First-principles data

PdNiGe [P3m1] | DFT-PBE | theoretical band gap: 0.00 eV
monoclinic MoCrO5S [No. 6] | PBE+D3(BJ) (remark: doubtful) | hole mass (harmonic mean over directions): 2.221 m_e
orthorhombic ZrTa (010) [No. 65], 11.9 Å thick film | DFT-PBEsol | work function: 4.09 eV
chalcopyrite MgSiAs2 | WC | theoretical band gap: 1.25 eV [experimental value: optical gap 1.83 eV (at an unstated temperature)]